Computed values

- gadolinium(III) oxide (Gd2O3) (space group P-4m2): HSEsol theoretical band gap 2.6 eV [lab value: Gd2O3 (Ia-3): band gap 5.4 eV (at an unstated temperature)]